First-principles data

GGA-PBE gives KBiF4 [I41/amd] a net magnetization of 0.00 μB per atom.

HSE06+D3 predicts that titanium(II) chloride [R-3m] has a maximum local magnetic moment of 1.49 μ_B, a saturation magnetization of 0.00 T and a min(E_non-FM) − EFM of -54 meV per magnetic atom.

spin-polarised G0W0@r2SCAN predicts that chromic arsenate [I41md] (start: r²SCAN) has a r²SCAN-based G₀W₀ offset of the lowest unoccupied d level above the conduction band edge of 1.45 eV.

HSE gives Ba2InSbSe5 [Cmc21] a calculated smallest direct band-gap energy Eg,dir of 2.03 eV.

r²SCAN predicts that BaPS3 [P21/c] has a shear modulus of 13 GPa and an elastic modulus of 34 GPa.

r²SCAN gives the manganese cobalt ruthenium silicide MnCoRuSi [F-43m] a shear modulus of 116 GPa and an elastic modulus of 299 GPa.

r²SCAN gives the magnesium nickel phosphide MgNiP [P63/mmc] a ΔEf of -0.61 eV/atom.

r²SCAN predicts that ZrNi4Cd intermetallic [P63mc] has a net magnetization of 0.00 μB per atom.

r2SCAN+U gives the strontium chromium vanadium oxide Sr2CrVO6 [P4/mmm] a maximum local magnetic moment of 2.12 μ_B, a saturation magnetization of 0.00 T, a Fermi-level spin polarization magnitude of 0.0 % and a min(E_non-FM) − EFM of -110 meV per magnetic atom.

r²SCAN predicts that the sodium chromium fluoride Na2CrF6 [P42/mnm] has a conduction-band-edge exchange splitting ΔEex of 1.46 eV.

r2SCAN+rVV10 gives the mercury manganese sulfide Hg3Mn2S3 [Cm] a crystallographic density Dx of 8.11 g cm⁻³, an E_coh of 2.84 eV/atom and a total density of states (TDOS) at EF of 0.414 per eV per atom.

r²SCAN gives CaPt4Ga2 [I4/mcm] (no spin) a crystallographic density Dx of 12.77 g cm⁻³, an E_coh of 5.08 eV/atom and a total density of states (TDOS) at EF of 0.43 per eV per atom.

r2SCAN+rVV10 gives the strontium niobium molybdenum oxide Sr2NbMoO6 [I4/m] a ΔEf of -2.98 eV/atom.

r2SCAN+U predicts that MnF3 [P6/mmm] has a mean atomic volume of 15.4 Å³ per atom. In the lab, MnF3 (C2/c) shows a volume of 12.55 Å³/atom (diffraction).

optB86b-vdW gives (PI4)(PO2I2) [P1] a mean atomic volume of 35.2 Å³ per atom.

r2SCAN+D4 gives NHCl4 [Cm] a ΔEf of 0.02 eV/atom.